First-principles data

Co3Ta [Pmmn, orthorhombic] was studied in EAM (force field), where its G_VRH equals 79.38 GPa, its VRH Young's modulus equals 213.2 GPa, its ν_VRH equals 0.343, its speed of sound (longitudinal, polycrystalline) equals 5.241 km s⁻¹, its isotropic aggregate VS equals 2.562 km s⁻¹ and its elastic-constant Debye temperature TD equals 371.4 K. ZnNiGe6N6 [Fm-3m, cubic] was studied in PET-OMat-S (machine-learned potential), where its G_VRH equals 5.78 GPa, its VRH Young's modulus equals 16.26 GPa, its c11 equals 49.44 GPa, its c12 equals 18.70 GPa, its c44 equals 2.58 GPa and its ν_VRH equals 0.406. Within MACE-MPA-0 (machine-learned potential), Ni6PdSi4 [P3m1, trigonal] is found to have a G_VRH of 34.25 GPa, a VRH Young's modulus of 96.02 GPa, a c11 of 254.3 GPa, a c12 of 180.3 GPa, a c13 of 122.9 GPa and a c33 of 172.3 GPa. Ag3Rh5 [Pmm2, orthorhombic] was studied in MACE-MPA-0 (machine-learned potential), where its G_VRH equals 52.52 GPa, its VRH Young's modulus equals 140.6 GPa, its ν_VRH equals 0.338, its speed of sound (longitudinal, polycrystalline) equals 4.370 km s⁻¹, its isotropic aggregate VS equals 2.160 km s⁻¹ and its elastic-constant Debye temperature TD equals 289.8 K. Zn12FeMn3 [Im-3m, cubic] was studied in MACE-MPA-0 (machine-learned potential), where its G_VRH equals 45.66 GPa, its VRH Young's modulus equals 118.0 GPa, its c11 equals 128.5 GPa, its c12 equals 77.53 GPa, its c44 equals 67.43 GPa and its ν_VRH equals 0.292. Within SevenNet-l3i5 (machine-learned potential), Ti6IrNi [Pm-3] is found to have a G_VRH of 38.43 GPa, a VRH Young's modulus of 106.4 GPa, a c11 of 209.0 GPa, a c12 of 124.6 GPa, a c44 of 36.10 GPa and a ν_VRH of 0.384. Within N12, tetragonal perovskite ZrBaS3 is found to have a G_VRH of 35.02 GPa, a VRH Young's modulus of 91.07 GPa, a c11 of 114.0 GPa, a c12 of 46.76 GPa and a c13 of 53.19 GPa. In the lab, ZrBaS3 (Pnma) shows a Young's modulus of 84.2 GPa (single crystal, nanoindentation). Mn2SeTe [P3m1, trigonal] (cell parameters taken from Cd2SeTe) was studied in r2SCAN, where its G_VRH equals 15.11 GPa, its VRH Young's modulus equals 38.96 GPa, its c11 equals 51.66 GPa, its c12 equals 21.61 GPa, its c13 equals 18.35 GPa and its c33 equals 57.26 GPa. GaPt2Mg4Ge [P-6m2, hexagonal] was studied in MACE-MPA-0 (machine-learned potential), where its G_VRH equals 45.13 GPa, its VRH Young's modulus equals 115.6 GPa, its c11 equals 158.2 GPa, its c12 equals 86.19 GPa, its c13 equals 33.02 GPa and its c33 equals 173.2 GPa. Within EAM (force field), CoMoTi4 [Cmmm, orthorhombic] is found to have a G_VRH of 43.73 GPa, a VRH Young's modulus of 118.0 GPa, a ν_VRH of 0.349, a speed of sound (longitudinal, polycrystalline) of 5.662 km s⁻¹, an isotropic aggregate VS of 2.726 km s⁻¹ and an elastic-constant Debye temperature TD of 359.9 K. Within PBEsol, MgPb3S3Se [R3m] is found to have a G_VRH of 30.66 GPa, a VRH Young's modulus of 78.96 GPa, a c11 of 94.36 GPa, a c12 of 41.14 GPa and a c13 of 47.95 GPa. Within SevenNet-0 (machine-learned potential), Zn2PbO3 [Immm, orthorhombic] is found to have a G_VRH of 36.06 GPa, a VRH Young's modulus of 98.64 GPa, a ν_VRH of 0.368, a speed of sound (longitudinal, polycrystalline) of 4.615 km s⁻¹, an isotropic aggregate VS of 2.111 km s⁻¹ and an elastic-constant Debye temperature TD of 299.7 K. Within PET-OMAD-S (machine-learned potential), BiBa2Cl [R-3m, rhombohedral] is found to have a G_VRH of 9.44 GPa, a VRH Young's modulus of 24.06 GPa, a c11 of 38.49 GPa, a c12 of 17.11 GPa, a c13 of 13.88 GPa and a c33 of 15.38 GPa. Within r2SCAN, CsCN [Pmmn, orthorhombic] is found to have a G_VRH of 2.88 GPa, a VRH Young's modulus of 8.03 GPa, a ν_VRH of 0.393, a speed of sound (longitudinal, polycrystalline) of 2.416 km s⁻¹ and an isotropic aggregate VS of 1.015 km s⁻¹. Within Stillinger-Weber (force field), Hg4SSeTe2 [I-4, tetragonal] is found to have a G_VRH of 16.78 GPa, a VRH Young's modulus of 45.22 GPa, a c11 of 66.42 GPa, a c12 of 41.53 GPa, a c13 of 40.65 GPa and a c33 of 65.28 GPa. Within EAM (force field), Cu2Ni5 [Immm, orthorhombic] is found to have a G_VRH of 81.14 GPa, a VRH Young's modulus of 209.3 GPa, a ν_VRH of 0.290, a speed of sound (longitudinal, polycrystalline) of 5.534 km s⁻¹, an isotropic aggregate VS of 3.011 km s⁻¹ and an elastic-constant Debye temperature TD of 447.7 K. Within MACE-MPA-0 (machine-learned potential), Hg2Cd2SeTe3 [Amm2, orthorhombic] is found to have a G_VRH of 13.20 GPa, a VRH Young's modulus of 35.19 GPa, a ν_VRH of 0.333, a speed of sound (longitudinal, polycrystalline) of 2.872 km s⁻¹, an isotropic aggregate VS of 1.436 km s⁻¹ and an elastic-constant Debye temperature TD of 146.2 K. Within MACE-MPA-0 (machine-learned potential), Mg3ZnSe3Te [Pmm2] is found to have a G_VRH of 18.64 GPa, a VRH Young's modulus of 49.33 GPa, a ν_VRH of 0.323, a speed of sound (longitudinal, polycrystalline) of 4.365 km s⁻¹, an isotropic aggregate VS of 2.230 km s⁻¹ and an elastic-constant Debye temperature TD of 245.4 K. Within PET-OMat-S (machine-learned potential), MgHgCd2Te4 [Cm, monoclinic] is found to have a G_VRH of 12.56 GPa, a VRH Young's modulus of 33.57 GPa, a ν_VRH of 0.337, a speed of sound (longitudinal, polycrystalline) of 3.035 km s⁻¹, an isotropic aggregate VS of 1.506 km s⁻¹ and an elastic-constant Debye temperature TD of 152.4 K. SnCd2S3 [P-3m1, trigonal] was studied in PBEsol, where its G_VRH equals 31.00 GPa, its VRH Young's modulus equals 81.84 GPa, its c11 equals 116.8 GPa, its c12 equals 55.47 GPa, its c13 equals 57.68 GPa and its c33 equals 106.8 GPa. Within PET-OMat-S (machine-learned potential), UK2F6 [P-62m, hexagonal] is found to have a G_VRH of 18.16 GPa, a VRH Young's modulus of 48.03 GPa, a c11 of 68.22 GPa, a c12 of 34.96 GPa, a c13 of 23.31 GPa and a c33 of 109.6 GPa. RbYbBr3 [Pm-3m] was studied in MACE-MPA-0 (machine-learned potential), where its G_VRH equals 11.57 GPa, its VRH Young's modulus equals 29.55 GPa, its c11 equals 45.95 GPa, its c12 equals 10.05 GPa, its c44 equals 8.57 GPa and its ν_VRH equals 0.276. Ir4FeLa2Si3 [P-4m2, tetragonal] was studied in PET-OMat-S (machine-learned potential) (remark: not the ground state), where its G_VRH equals 62.18 GPa, its VRH Young's modulus equals 164.0 GPa, its c11 equals 222.2 GPa, its c12 equals 114.8 GPa, its c13 equals 115.4 GPa and its c33 equals 219.7 GPa. Pd5Mo3 [Pmm2, orthorhombic] was studied in EAM (force field), where its G_VRH equals 25.38 GPa, its VRH Young's modulus equals 71.69 GPa, its ν_VRH equals 0.412, its speed of sound (longitudinal, polycrystalline) equals 3.989 km s⁻¹, its isotropic aggregate VS equals 1.542 km s⁻¹ and its elastic-constant Debye temperature TD equals 206.8 K.